Crystal	Symmetry	measured	Method	Result
MgIrO4	Cmmm	-	PBE0	largest atomic magnetic moment 0.41 μ_B; saturation magnetization 0.18 T; energy gain of the FM state over the most stable alternative spin configuration 161 meV per magnetic atom
Sr₃Fe₂O₅	No. 71	ordered moment = 2.76 μB (for Fe, at 1.4 K, by neutron diffraction, on a powder)	HSE	largest atomic magnetic moment 3.40 μ_B; saturation magnetization 0.00 T; energy gain of the FM state over the most stable alternative spin configuration -106 meV per magnetic atom
Li₃Cr₂(PO₄)₂F₂	No. 2	-	r²SCAN+U	largest atomic magnetic moment 3.14 μ_B; saturation magnetization 0.45 T; energy gain of the FM state over the most stable alternative spin configuration 1 meV per magnetic atom
Ti₂Mn₄Al₃	No. 164	-	r²SCAN	largest atomic magnetic moment 3.11 μ_B; saturation magnetization 0.00 T; abs(P(E_F)) 0.00 %